{"formula": "B20 RuGe", "sg": "P2_13", "case": "uniaxial strain ε = -1% along [110]", "xc": "HSE06", "calculated direct gap Eg,dir [eV]": 0.715, "experiment": "unstrained RuGe (B20 cubic, P213): band gap = 0.15 eV (ceramic, electrical resistivity)"}